monoclinic Mo2Hg2O7 in No. 13, platinum on the mercury site, 1 out of 8
functional: HSE
substitutional energy: 1.49 eV

scheelite-type VScO4 in No. 88
functional: SevenNet-0+D3(BJ) (machine-learned potential)
V/N: 10.6 Å^3/atom
measured: VScO4 (I41/amd): volume 11.79 Å³/atom (296 K, diffraction)

cubic PdSr3Ba in No. 221, cesium on the barium site, 1 out of 8
functional: HSE
mean density of states in a window of roughly ±0.4 eV centred on EF: 0.735 states/eV per atom

tetragonal Au4Er in No. 87
functional: GGA-PBEsol
mean density of states in a window of roughly ±0.2 eV centred on EF: 1.639 states/eV per atom
spin polarization near the Fermi level: -81.65 %
maximum local spin moment: 2.608 μB

Y3Sc7 in C2/m
functional: DFT-LDA
mean density of states in a window of roughly ±0.2 eV centred on EF: 1.883 states/eV per atom

trigonal Al2InP2Sb in No. 156, (11-20) slab, 8.1 Å thin film
functional: GGA-PBEsol
specific surface energy: 0.50 J/m2

wolframite-type VInO4, tellurium on the indium site, 1 out of 4
functional: DD-r2SCANH
computed gap between the highest occupied and lowest unoccupied levels: 2.253 eV
total spin magnetic moment of the cell: 1 μB
maximum local spin moment: 0.815 μB

orthorhombic AlCuNi in No. 63, (001) slab, 3.8 Å thin film
functional: HSE12s
computed bandgap energy: 0.00 eV

CaIrFeGe2 in I-4m2, (100) surface, 4.1 Å film
functional: SOGGA
WF: 3.95 eV

Ba5Ga2Bi5 in C2/m
functional: PET-OMAD-S (machine-learned potential)
V/N: 36.1 Å^3/atom

rhombohedral Ca4Se3 in No. 166, (11-20) slab, 10.3 Å thin film
functional: r²SCAN
WF: 2.50 eV

tetragonal Ru2Ge3 in No. 116, tungsten on the ruthenium site (site 1 of 3), 1 out of 16
functional: r²SCAN
total spin magnetic moment of the cell: 1.926 μB
maximum local spin moment: 0.724 μB

Sr2CoAuN in P4/mmm, Fe substituting for Au, 1 in 6
functional: r²SCAN
remark: doubtful
spin polarization near the Fermi level: 23.57 %
total spin magnetic moment of the cell: 1.339 μB
maximum local spin moment: 3.174 μB

tetragonal FePdCl4 in No. 82
functional: HSEsol
computed max. energy gap near EF: 2.146 eV
computed gap between the highest occupied and lowest unoccupied levels: 2.146 eV
maximum local spin moment: 3.590 μB

orthorhombic Cu5Pt6As in No. 71, (001) slab, 17.6 Å thin film
functional: HSE
mean density of states in a window of roughly ±0.2 eV centred on EF: 0.317 states/eV per atom

Sr2PdIn2 in C2/m, (001) surface, 11.0 Å film
functional: GGA-PBEsol
remark: doubtful
mean density of states in a window of roughly ±0.2 eV centred on EF: 0.761 states/eV per atom

MgIrCuAl in F-43m, Ni substituting for Ir, 1 in 8
functional: GGA-PBEsol
substitutional energy: 0.61 eV

tetragonal Al2BaSi2 in No. 139, (101) slab, 16.0 Å thin film
functional: HSE
remark: doubtful: it includes the strain energy of another functional's geometry
specific surface energy: 0.72 J/m2

monoclinic Al4Ga3BN8 in No. 8, lead on the gallium site (site 2 of 2), 1 out of 12
functional: DFT-LDA
remark: doubtful: it includes the strain energy of another functional's geometry
substitutional energy: 5.13 eV

In3AlAs2Sb2 in P1, neutral Sb vacancy (next to 1 Al and 3 In), 32-atom cell
functional: BLYP
remark: doubtful
total spin magnetic moment of the cell: 0.499 μB
maximum local spin moment: 0.087 μB

tetragonal Nb2LaKO6 in No. 121, (100) slab, 11.3 Å thin film
functional: r²SCAN
avg. NN distance rNN: 2.091 Å
vertical distance between the film's topmost and bottommost nuclei: 10.52 Å
shortest interatomic contact: 1.899 Å

tetragonal Ni2VTiGe4 in No. 139
functional: N12
computed bandgap energy: 0.00 eV

Pt2AuCu3Pd2 in Fmmm
functional: DFT-LDA
mean density of states in a window of roughly ±0.4 eV centred on EF: 0.866 states/eV per atom

open-framework Si (Si24)
functional: optB86b-vdW
computed max. energy gap near EF: 0.516 eV
computed gap between the highest occupied and lowest unoccupied levels: 0.516 eV
measured: band gap 1.3 eV (Si24, orthorhombic, direct, approximate value)

cubic ZnPtHfMg in No. 216, neutral hafnium on the platinum site, supercell size: 32 atoms
functional: GGA-PBEsol
mean density of states in a window of roughly ±0.4 eV centred on EF: 0.586 states/eV per atom

tetragonal AgPtY2 in No. 123
functional: HSE
⟨vF⟩: 6.224 10⁵ m/s

rhombohedral Sr2SeBr2 in No. 166, freestanding sheet, thickness 1 layer
functional: vdW-DF-C09
ionization potential (IP): 6.88 eV

tetragonal ReZnSr2O6 in No. 87
functional: GGA-PBEsol
V/N: 12.3 Å^3/atom
measured: volume 12.46 Å³/atom (diffraction)

α-HgS, cadmium on the mercury site, 8.33% Cd doping
functional: HSE06+D3
a-axis lattice constant: 4.175 Å
c: 9.601 Å
mean dopant-site bond length (CN = 2): 2.493 Å
change in cell volume per atom: -2.695 %

tetragonal TaTi4Ge3 in No. 140, neutral vacancy on the tantalum sublattice, supercell size: 32 atoms
functional: r²SCAN
mean radial displacement of the defect's first coordination shell (positive outward): -0.099 Å
displacement d_max of the most displaced host atom: 0.183 Å

tetragonal GaAg2SrGe in No. 107, (100) slab, 4.5 Å thin film
functional: r²SCAN
mean density of states in a window of roughly ±0.2 eV centred on EF: 0.455 states/eV per atom

monoclinic Ni5Pd3Ge4 in No. 6, neutral carbon at an interstitial site, vs. pure elements, 24 atoms/cell
functional: GGA-PBEsol
E_f: 2.33 eV